Simulation summary

Crystal & Symmetry & Case & measured & Method & Remark & Result \\
\hline
Zr$_3$TaTe$_8$ & P2/m, #10 & - & - & PW91 & - & computed energy gap 0.00 eV \\
Si$_3$H & - & sheet, H → Br in the outermost H layer & - & PBEsol & - & average nearest-neighbor distance 2.290 angstrom; separation of the outermost nuclei along the surface normal 11.48 angstrom; nearest-neighbour distance from a substitution site to the rest of the slab 2.229 angstrom \\
CsMn$_2$P$_2$ (1 0 1) & I4/mmm, #139 & 3.6 Å thick film & - & LDA & doubtful: it includes the strain energy of another functional's geometry & E$_{surf}$ 1.26 J/m2 \\
low cristobalite (silica) & - & - & SiO2 (P42/mnm): optical gap 8.75 eV (single crystal, 290 K, optical absorption threshold) & PBE & - & computed minimum direct band gap 5.459 eV \\
HfZr$_2$N$_3$ & P-3m1, #164 & - & - & PBE & - & near-Fermi-level density of states (DOS, window half-width ≈ 0.4 eV) 0.314 states/eV per atom \\
HZO (HfZrO$_4$) & P2$_1$/m, #11 & (0 1 0) surface, 5.4 Å thick film & - & PBE & - & average nearest-neighbor distance 2.035 angstrom; slab thickness between the outermost nuclei 4.867 angstrom; shortest interatomic distance d$_{min}$ 1.996 angstrom \\
Bi2FeAlO6 & R3 & Pb substituting for Fe, 1 in 4 & - & PBEsol & not the ground state & unit-cell edge length a 5.545 angstrom; unit cell dimension c 13.69 angstrom; mean dopant-site bond length (CN = 6) 2.158 angstrom; relative change in mean atomic volume 3.585 % \\
alpha-lead fluoride (0 1 0) & Pnma, #62 & 9.6 Å thick film & - & RPBE & - & EA 1.66 eV \\